DFT results

Pb4CdS3Se2 (#107)
functional: DFT (PBEsol)
remark: without LO-TO splitting
highest phonon wavenumber at q = 0 (without LO–TO splitting): 211 cm^-1

Cu3AgIn (#8), at 10 GPa
functional: DFT (PBEsol)
remark: without LO-TO splitting
highest phonon wavenumber at q = 0 (without LO–TO splitting): 232 cm^-1

hexagonal BaBr2, -3% uniaxial strain along [1-100]
functional: r2SCAN meta-GGA
remark: without LO-TO splitting
highest phonon wavenumber at q = 0 (without LO–TO splitting): 144 cm^-1

HfAuGa (#216)
functional: PET-OMAD-S (machine-learned potential)
remark: without LO-TO splitting
highest phonon wavenumber at q = 0 (without LO–TO splitting): 175 cm^-1

Hf5C2Ge2Sn (#160)
functional: r2SCAN meta-GGA
remark: without LO-TO splitting
highest phonon wavenumber at q = 0 (without LO–TO splitting): 698 cm^-1

ordered PbZnS1.5Se0.5 (#160)
functional: DFT (PBEsol)
remark: without LO-TO splitting
highest phonon wavenumber at q = 0 (without LO–TO splitting): 308 cm^-1

GeSi7 (Cm), -0.8% biaxial strain in the (001) plane
functional: PET-OMAD-S (machine-learned potential)
remark: without LO-TO splitting
highest phonon wavenumber at q = 0 (without LO–TO splitting): 504 cm^-1

Al2Se2Te (I41md), at 2 GPa
functional: r2SCAN meta-GGA
remark: without LO-TO splitting
highest phonon wavenumber at q = 0 (without LO–TO splitting): 446 cm^-1

Y3SiC (#221)
functional: SevenNet-l3i5 (machine-learned potential)
remark: without LO-TO splitting
highest phonon wavenumber at q = 0 (without LO–TO splitting): 402 cm^-1

ordered Ga0.75Al0.25Sb (#8)
functional: DFT (PBEsol)
remark: without LO-TO splitting
highest phonon wavenumber at q = 0 (without LO–TO splitting): 322 cm^-1

CoNi5 (#189), on the lattice of CoPd5
functional: SevenNet-0 (machine-learned potential)
remark: without LO-TO splitting
highest phonon wavenumber at q = 0 (without LO–TO splitting): 103 cm^-1

ordered Cd0.25Hg0.25Zn0.5Se (#111), +1.5% shear strain between [110] and [001]
functional: Stillinger-Weber (force field)
remark: without LO-TO splitting
highest phonon wavenumber at q = 0 (without LO–TO splitting): 312 cm^-1

SnGe5 (#44)
functional: r2SCAN meta-GGA
remark: without LO-TO splitting
highest phonon wavenumber at q = 0 (without LO–TO splitting): 284 cm^-1

Cd4SbAsCl2 (#82)
functional: PET-OMat-S (machine-learned potential)
remark: without LO-TO splitting
highest phonon wavenumber at q = 0 (without LO–TO splitting): 219 cm^-1

Sn3S5Se (#146)
functional: rVV10
remark: without LO-TO splitting
highest phonon wavenumber at q = 0 (without LO–TO splitting): 304 cm^-1

zinc-blende CuO, +2.4% uniaxial strain along [110], other dimensions held
functional: HSE06 hybrid DFT
remark: doubtful: the cells may differ in a second way, such as a distortion that only some of them made, so their differences needn't come from the stated change; without LO-TO splitting
highest phonon wavenumber at q = 0 (without LO–TO splitting): 254 cm^-1
experiment: unstrained CuO (monoclinic (tenorite), C2/c): highest zone-centre phonon 625 cm⁻¹ (powder, 300 K, Raman spectroscopy)

Pb2CrSbO6 (#12)
functional: DFT (PBEsol)
remark: without LO-TO splitting
highest phonon wavenumber at q = 0 (without LO–TO splitting): 684 cm^-1

Co3Si (P63/mmc), +2.4% uniaxial strain along [0001], other dimensions held
functional: PET-MAD-S 1.6 (machine-learned potential)
remark: without LO-TO splitting
highest phonon wavenumber at q = 0 (without LO–TO splitting): 349 cm^-1

B8 MgTe, +1.5% biaxial strain in the (0001) plane
functional: AM05
remark: without LO-TO splitting
highest phonon wavenumber at q = 0 (without LO–TO splitting): 302 cm^-1

Ru2PtAl3 (Cmmm), at 4.5 GPa
functional: HSE03
remark: without LO-TO splitting
highest phonon wavenumber at q = 0 (without LO–TO splitting): 365 cm^-1

GeO2 (#9)
functional: r2SCAN meta-GGA
remark: without LO-TO splitting
highest phonon wavenumber at q = 0 (without LO–TO splitting): 1008 cm^-1
experiment: GeO2 (rutile, P42/mnm): highest zone-centre phonon 870 cm⁻¹ (B2g Raman)

Ca4GeSe5 (#79)
functional: r2SCAN meta-GGA
remark: without LO-TO splitting
highest phonon wavenumber at q = 0 (without LO–TO splitting): 208 cm^-1

ordered Cs0.5Rb0.5HS (#6), +1.5% biaxial strain in the (100) plane, other dimensions held
functional: DFT (PBEsol)
remark: doubtful: the differences between the cells may be largely numerical noise or rounding; without LO-TO splitting
highest phonon wavenumber at q = 0 (without LO–TO splitting): 2569 cm^-1

LaH2I (P-3m1), +5.4% shear strain between [11-20] and [0001]
functional: rVV10
remark: without LO-TO splitting
highest phonon wavenumber at q = 0 (without LO–TO splitting): 1023 cm^-1

ordered CuFeTe1.5S0.5 (#5)
functional: PET-OMat-S (machine-learned potential)
remark: not the ground state; doubtful: the cells may differ in a second way, such as a distortion that only some of them made, so their differences needn't come from the stated change; without LO-TO splitting
highest phonon wavenumber at q = 0 (without LO–TO splitting): 375 cm^-1

PtIn2 (#225), -2.4% biaxial strain in the (111) plane
functional: DFT (PBEsol)
remark: without LO-TO splitting
highest phonon wavenumber at q = 0 (without LO–TO splitting): 150 cm^-1

rhombohedral MoS2, at 1 GPa
functional: rev-vdW-DF2
remark: without LO-TO splitting
highest phonon wavenumber at q = 0 (without LO–TO splitting): 458 cm^-1
experiment: MoS2 (P63/mmc) at ambient pressure: highest zone-centre phonon 470 cm⁻¹ (300 K, infrared reflectivity)

SnC (#136), +1% uniaxial strain along [001]
functional: r2SCAN meta-GGA
remark: without LO-TO splitting
highest phonon wavenumber at q = 0 (without LO–TO splitting): 688 cm^-1

CuAuSn (I4mm)
functional: HISS
remark: without LO-TO splitting
highest phonon wavenumber at q = 0 (without LO–TO splitting): 186 cm^-1

K2PbSe2O8 (#166), -2.4% biaxial strain in the (11-20) plane, other dimensions held
functional: DFT (PBEsol)
remark: without LO-TO splitting
highest phonon wavenumber at q = 0 (without LO–TO splitting): 883 cm^-1

Ta2TiIr (#225)
functional: HSE12s
remark: without LO-TO splitting
highest phonon wavenumber at q = 0 (without LO–TO splitting): 275 cm^-1

SbInF6 (R-3), on the lattice of SbRhF6
functional: PET-OMat-S (machine-learned potential)
remark: without LO-TO splitting
highest phonon wavenumber at q = 0 (without LO–TO splitting): 517 cm^-1